The (101) surface of VCrCo2Si2 [P21/m] was studied in PBEsol, where its WF equals 4.53 eV.
Cu2Ge3O8 [C2/m] was studied in r2SCAN+U, where its E(lowest collinear) − E(spin spiral) equals 0.0 meV per magnetic atom, its departure from collinearity between the closest mutually rotated neighbouring moments in the spiral equals 0.00 degrees and its turn angle per unit length of the magnetic spiral equals 0 ° per nm.
Within PBEsol+DMFT at 600 K with a fixed double counting, paramagnetic, Mn8V7Ge [Pm-3m] (double counting: fixed, bands: pbesol, kelvin: 600) is found to have a DMFT bandgap E_g in the PM phase of 0.0 eV, an effective mass enhancement from dynamical mean-field theory of 1.49, an electronic specific heat coefficient γ per formula unit from dynamical mean-field theory of 42.4 mJ/(mol K²), a largest long-time local moment (z component, paramagnetic DMFT) of 0.34 Bohr magnetons and a max. local √⟨m_z²⟩ (DMFT) of 2.06 Bohr magnetons.
Within r²SCAN, V2NaO4 [Cmcm] is found to have a modulus of rigidity (G) of 82 GPa and a Young's modulus (Y) of 210 GPa.
Within r²SCAN, orthorhombic lithium copper vanadate is found to have a total magnetic moment per atom of 0.00 Bohr magnetons per atom. Experimentally, it has a saturation moment per atom of 0.1643 μB (single crystal, in a saturating field, along c, 1.3 K, pulsed-field magnetisation).
RhCo2 [Pnma] was studied in r²SCAN, where its heat of formation equals -0.02 eV per atom.
Within r2SCAN+rVV10, Al2MoSe4 [P1] is found to have a mass density of 4.77 g/cm^3, a ΔE vs. competing phases of 58 meV atom⁻¹ and an E_coh per atom of 4.29 eV per atom.
Within r²SCAN, the (101) surface of LiBe4H5(BH4)4 [P-4] is found to have a γ_surf of 0.06 J/m².